Simulation summary

r2SCAN+rVV10 gives SSe3W2 (Cm) (+3% biaxial strain in the (100) plane) (remark: doubtful) a me* of 0.44 m_0.
GGA-PBE predicts that Ge5Si9 (R3m) (-1.5% biaxial strain in the (10-10) plane) (remark: doubtful: the gap is so narrow that the bands may be inverted) has a hole effective mass (harmonic mean over directions) of 0.161 m_0.
r²SCAN gives AlBGa2Sb4 (Cm) a lattice constant a of 13.88 angstrom, a length of lattice vector b of 4.180 angstrom, a unit-cell parameter c of 7.308 angstrom, a ρ_calc of 5.278 g cm⁻³, a mean distance to the closest neighbouring atom of 2.480 angstrom and a β angle of the conventional unit cell of 99.70 degrees.
PET-MAD-S 1.6 (machine-learned potential) gives GeO4Si (I4_1md) (-1% uniaxial strain along [001]) a minimum optical phonon frequency ω_min at the Γ point (imaginary modes negative) of 196.0 cm⁻¹.
GGA-PBEsol gives pyrite-type ruthenium(IV) sulfide a ρ_calc of 6.317 g cm⁻³, a mean distance to the closest neighbouring atom of 2.242 angstrom, a lattice constant a of 5.580 angstrom and a mean Ru-site bond distance (CN = 6) of 2.335 angstrom. As measured, it has a density of 6.248 g/cm³ (pyrite, 298 K, X-ray diffraction) and a = 5.6 Å (pyrite, 298 K, X-ray diffraction).
GGA-PBE gives Ca2HfS6Zr (R3) (at 8 GPa) an atomic volume of 21.7 Å³/atom.
GGA-PBE gives Si2TaTi (P-6m2) an atomic volume of 15.6 Å³/atom.
HSEsol gives a two-dimensional crystal of Cd2ClP (+2.4% uniaxial strain in its plane, at right angles to a shortest lattice vector, other dimensions held) a theoretical Eg^dir of 0.679 eV.
PBE+D3(BJ) predicts that O3S3Sb4 (C2) has a lattice constant a of 11.05 angstrom, a length of lattice vector b of 4.109 angstrom, a unit-cell parameter c of 10.94 angstrom, a ρ_calc of 4.853 g cm⁻³, a mean distance to the closest neighbouring atom of 2.177 angstrom and a β angle of the conventional unit cell of 119.6 degrees.
GW (G0W0 from PBEsol) predicts that indium(II) sulfide (P-6m2) has a theoretical band gap of 1.34 eV. Experimentally, InS (orthorhombic, Pnnm) has a band gap of 2.11 eV (single crystal, 10 K, optical absorption).
PET-OMat-S (machine-learned potential) predicts that CoPdRuSi6 (P3m1) has an atomic volume of 14.7 Å³/atom.
GGA-PBE predicts that Al4AsP3 (R3m) (+3% shear strain between [0001] and [11-20]) has a static k value of 10.7.
HSE06@PBE predicts that B3Ga4P7 (Cm) (+3% uniaxial strain along [001]) has a theoretical Eg^dir of 1.439 eV.
SevenNet-0 (machine-learned potential) predicts that AsIn6P5 (C222) has an atomic volume of 26.8 Å³/atom.
LAK predicts that MoNbO5 (Amm2) has a theoretical band gap of 0.00 eV.
GGA-PBE predicts that SnGeSiN4 (Pm) (-2% biaxial strain in the (001) plane) has a me* of 0.28 m_0.
revPBE predicts that GeSi (P6_3/mmc) has a mean magnitude of the group velocity on the Fermi surface of 11.97 10⁵ m/s.
DFT-LDA gives NbSSe (P6_3mc) an atomic volume of 19.8 Å³/atom.
PBEsol+D3 gives indium monoarsenide an atomic volume of 28.0 Å³/atom. When InAs (F-43m) is measured, the volume is 27.79 Å³/atom (diffraction).
PBEsol0 predicts that magnesium titanium trioxide (R-3) (on the lattice of MgSnO3) has a theoretical Eg^dir of 5.739 eV. When unstrained MgTiO3 (geikielite, R-3) is measured, the band gap is 3.7 eV.
DFT-LDA gives FeHgO4Pd2 (C2/m) a mean Fe-site bond distance (CN = 6) of 1.872 angstrom.
PBE+U predicts that CsFeO2Rb (P2_12_12_1) has a lattice constant a of 5.856 angstrom, a length of lattice vector b of 6.987 angstrom and a unit-cell parameter c of 13.49 angstrom.
AM05 predicts that AlInN2 (P3m1) has a theoretical band gap of 0.92 eV. Measurements on Al0.5In0.5N (alloy, wurtzite, P63mc) find an optical gap of 2.56 eV (film, sputtered on sapphire, degenerate n-type 10^20-10^21 cm-3, Burstein-Moss shifted).
DFT-LDA predicts that 1T-hafnium(IV) selenide has a bulk modulus B of 39 GPa.